HSE06@PBE gives ordered In0.5Ga0.5P (Pmn21) a computed energy band gap of 1.8 eV. As measured, In0.5Ga0.5P (alloy, F-43m) has a band gap of 1.9 eV (295 K).